Computed values

rocksalt GaSb was studied in r²SCAN, where its density of states N(E) averaged over approximately EF ± 0.2 eV equals 0.548 states/eV per atom, its mean Fermi velocity ⟨vF⟩ equals 11.62 10⁵ m/s and its total energy per atom referenced to the zinc-blende (B3) structure equals 294.4 meV atom⁻¹.
Experiment gives LiTaO3 (R3c) at ambient pressure a thermal conductivity of 4.2 W/(m K) (single crystal). ferroelectric LiTaO₃ (external pressure of 5 GPa) was studied in r²SCAN, where its lowest zone-center optical phonon frequency (negative if imaginary) equals 150.4 cm^-1, its directionally averaged lattice thermal conductivity κL at 300 K equals 9.240 W/(m·K), its phonon thermal conductivity perpendicular to the c-axis at 300 K equals 8.206 W/(m·K), its κph ∥ c at 300 K equals 11.31 W/(m·K) and its isotopically pure lattice thermal conductivity κ_pure at 300 K, averaged over x, y and z equals 9.260 W/(m·K).
ordered ZnSn₀.₅Si₀.₅As₂ (I4̄2m) was studied in PET-OMAD-S (machine-learned potential) (remark: without LO-TO splitting), where its highest phonon wavenumber at q = 0 (without LO–TO splitting) equals 397 cm^-1.
Sr₃Ti₂GeO₉ (P3̄m1) was studied in HSE, where its calculated VBM–CBM gap equals 3.94 eV.
rhombohedral LaGaO₃ (R3̄c) was studied in r²SCAN (remark: without LO-TO splitting), where its highest phonon wavenumber at q = 0 (without LO–TO splitting) equals 719 cm^-1.
Within SevenNet-0 (machine-learned potential), Ca3Ta2O8 (R-3m) is found to have a ΔEf of -2.97 eV/atom.
Experimentally, BiSBr (Pnma) has a highest zone-centre phonon of 287 cm⁻¹ (at room temperature, by Raman spectroscopy, on crystals). Within rev-vdW-DF2, BiSBr (P63mc) (remark: without LO-TO splitting) is found to have a highest phonon wavenumber at q = 0 (without LO–TO splitting) of 255 cm^-1.
TaNbAu (P4/nmm) was studied in AM05, where its ΔEf equals -0.11 eV/atom.
V₂In₂N (R3̄m) was studied in PET-MAD-S 1.6 (machine-learned potential), where its bulk modulus K equals 109 GPa.
Within GGA-PBEsol, HgPbF₆ (R3̄) (remark: doubtful: two programs disagree under PBEsol) is found to have a cell volume per atom of 16.7 Å³/atom.
Ba₂Au (Amm2) was studied in r²SCAN, where its density of states N(E) averaged over approximately EF ± 0.2 eV equals 0.827 states/eV per atom, its mean Fermi velocity ⟨vF⟩ equals 3.596 10⁵ m/s, its intraband plasma frequency ωp (isotropic average) equals 2.915 eV and its directionally averaged resistivity–mean free path product equals 26.61 10⁻¹⁶ Ω m².
Within HSE, SrCa₂SiCl₂ (Immm) is found to have a cell volume per atom of 28.6 Å³/atom.
RbHgInF₆ (P312) was studied in SevenNet-0 (machine-learned potential), where its Voigt–Reuss–Hill shear modulus equals 8.65 GPa, its Young's modulus (Voigt–Reuss–Hill average) equals 22.85 GPa, its elastic stiffness constant C11 equals 44.82 GPa, its elastic stiffness constant C12 equals 27.51 GPa, its elastic stiffness constant C13 equals 11.53 GPa and its elastic stiffness constant C33 equals 21.84 GPa.
TiGeO₄ (I4̄m2) (-1.2% biaxial strain parallel to (001)) was studied in rev-vdW-DF2 (remark: doubtful), where its average electron effective mass equals 1.04 mₑ.
Within GGA-PBEsol, Zr2IrCo3 (R-3m) is found to have a ΔEf of -0.50 eV/atom.
spinel MgIn₂O₄ was studied in r²SCAN, where its ΔEf equals -2.13 eV/atom.